Calculated properties

DFT-r2SCAN predicts that Cu<sub>12</sub>Sn<sub>2</sub>SiGe (No. 42) (under biaxial strain of -3% in the (010) plane) has a density of states within about 0.4 eV of the Fermi level of 0.243 states/eV per atom.
PBEsol0 gives Mg<sub>3</sub>ZnO<sub>4</sub> (No. 166) a theoretical band gap of 5.8 eV.
TPSS gives Sr<sub>2</sub>RuNbO<sub>6</sub> (No. 87) (under biaxial strain of -4.5% in the (001) plane) a magnetic moment of 0.1 μB/atom.
DFT-PBE gives a sheet of In2GaAlSe6 (+6% biaxial strain in its plane) an electron affinity of 4.7 eV.
DFT-PBEsol predicts that Zn<sub>5</sub>SSe<sub>3</sub>Te (No. 44) (under biaxial strain of +1.5% in the (001) plane) has a volume of 23 Å³/atom.
DFT-PBE predicts that Cd<sub>2</sub>SSe (No. 160) (pressurized to 3 GPa) has a lattice constant a of 4.210 Å, a lattice constant c of 20.67 Å, a density of 5.272 g/cm³, a mean distance to the nearest neighbour of 2.553 Å and a mean distance from the Cd site to its 4 nearest neighbours of 2.581 Å.
SCAN gives Li<sub>2</sub>NbBiO<sub>6</sub> (No. 148) (under biaxial strain of +0.75% in the (0001) plane) an electron effective mass of 0.65 m_e.
As measured, CdS (F-43m) has a = 5.818 Å and a density of 4.82 g/cm³ (cubic). PBE+D3(BJ) predicts that hawleyite (cadmium(II) sulfide) has a lattice constant a of 5.855 Å, a density of 4.782 g/cm³, a mean distance to the nearest neighbour of 2.535 Å and a shortest distance from Cd to another atom of 2.535 Å.
DFT-PBEsol gives Co<sub>2</sub>Ni<sub>2</sub>Cu (No. 166) (under biaxial strain of +3% in the (0001) plane) a lattice constant a of 2.526 Å, a lattice constant c of 29.91 Å, a density of 9.002 g/cm³, a mean distance to the nearest neighbour of 2.442 Å, a shortest distance from Ni to its first shell of neighbours of 2.424 Å and a longest distance from Ni to its first shell of neighbours of 2.526 Å.
RPBE gives ScCo<sub>6</sub>InN<sub>2</sub> (No. 123) (under biaxial strain of -3% in the (001) plane) a magnetic moment of 0.5 μB/atom.
WC predicts that Ni<sub>3</sub>Ru<sub>4</sub> (No. 12) has a density of states within about 0.2 eV of the Fermi level of 1.135 states/eV per atom.
DFT-PBE gives BaCuGaH<sub>6</sub> (No. 216) a density of states within about 0.2 eV of the Fermi level of 0.125 states/eV per atom.
DFT-PBEsol gives CaPbZr<sub>2</sub>O<sub>6</sub> (No. 38) a formation energy of -2.9 eV/atom.
RPBE predicts that ZrVN<sub>2</sub> (No. 164) (under biaxial strain of -4.5% in the (0001) plane) has a lowest optical phonon at the zone centre (negative if imaginary) of 181.8 cm⁻¹.
DFT-PBE predicts that Zn<sub>8</sub>S<sub>7</sub>Se (No. 6) ([010] axis strained uniaxially by +1.5%) has a lattice constant a of 6.667 Å, a lattice constant b of 3.930 Å, a lattice constant c of 12.67 Å, a density of 4.135 g/cm³, a mean distance to the nearest neighbour of 2.367 Å and a shortest distance from S to its first shell of neighbours of 2.341 Å.
RPBE predicts that CuAu-I-type platinum manganese has a magnetic moment of 0.0 μB/atom.
DFT-PBE predicts that Mo4GaSe8 (F-43m) has a magnetic moment of 0.1 μB/atom.
DFT-r2SCAN gives Hf<sub>6</sub>CN<sub>3</sub> (No. 6) a volume of 14 Å³/atom.
MACE-MPA-0 (machine-learned potential) gives Zr<sub>4</sub>PtZn (No. 12) (under biaxial strain of +1% in the (001) plane) an energy relative to the unstrained cell of 2.203 meV/atom and a mean in-plane stress, positive in tension of 1.714 GPa.
DFT-PBEsol predicts that ScPb<sub>2</sub>TaO<sub>6</sub> (No. 38) ([001] axis strained uniaxially by -1%) has a lattice constant a of 8.107 Å, a lattice constant b of 5.773 Å, a lattice constant c of 5.780 Å, a density of 9.040 g/cm³, a mean distance to the nearest neighbour of 2.041 Å and a shortest distance from Ta to its first shell of neighbours of 1.896 Å.
DFT-PBEsol gives ThAsTe (No. 129) a formation energy of -1.2 eV/atom.
PBE+D3(BJ) predicts that SnW<sub>2</sub>MoS<sub>8</sub> (No. 156) ([11-20] axis strained uniaxially by -3%) has a volume of 18 Å³/atom.
When unstrained VO2 (P21/c) is measured, the volume is 9.84 Å³/atom (diffraction). DFT-PBEsol predicts that VO2 (I4/mmm) (-1% biaxial strain in the (100) plane) has a volume of 23 Å³/atom.
DFT-PBEsol predicts that TaRuO<sub>4</sub> (No. 14) has a formation energy of -1.9 eV/atom.
PET-OMAD-S (machine-learned potential) predicts that CdHg3S2Se2 (P3m1) has a volume of 27 Å³/atom.
DFT-PBE predicts that Li<sub>2</sub>GaAlO<sub>4</sub> (No. 12) (remark: doubtful) has a hole mass (harmonic mean over directions) of 1.171 m_e.
DFT-r2SCAN predicts that Pb<sub>2</sub>ZnSn<sub>2</sub>Te<sub>5</sub> (No. 99) (remark: doubtful) has a density of states within about 0.2 eV of the Fermi level of 0.250 states/eV per atom.
DFT-PBEsol gives TaNbMoP<sub>3</sub> (No. 156) (under biaxial strain of +2% in the (0001) plane) a lattice constant a of 3.326 Å, a lattice constant c of 9.653 Å, a density of 8.307 g/cm³, a mean distance to the nearest neighbour of 2.496 Å, a shortest distance from Ta to its first shell of neighbours of 2.522 Å and a longest distance from Ta to its first shell of neighbours of 2.527 Å.
MACE-MPA-0 (machine-learned potential) gives Zr<sub>2</sub>CO (No. 123) an elastic constant C44 of 93.11 GPa, a Poisson's ratio (Hill average) of 0.301, a longitudinal speed of sound in a polycrystal of 7.645 km/s, a transverse speed of sound in a polycrystal of 4.075 km/s and an elastic Debye temperature of 582.9 K.
DFT-PBEsol gives a two-dimensional (2D) nanosheet of zirconium diselenide (remark: without LO-TO splitting) a highest zone-center phonon of 257 cm-1.
DFT-PBEsol gives ScIn<sub>3</sub>N<sub>4</sub> (No. 221) (remark: without LO-TO splitting) a highest zone-center phonon of 490 cm-1.
PW91 predicts that Sr2MnFeO6 (P4/mmm) (-0.8% biaxial strain in the (100) plane) has a volume of 11 Å³/atom.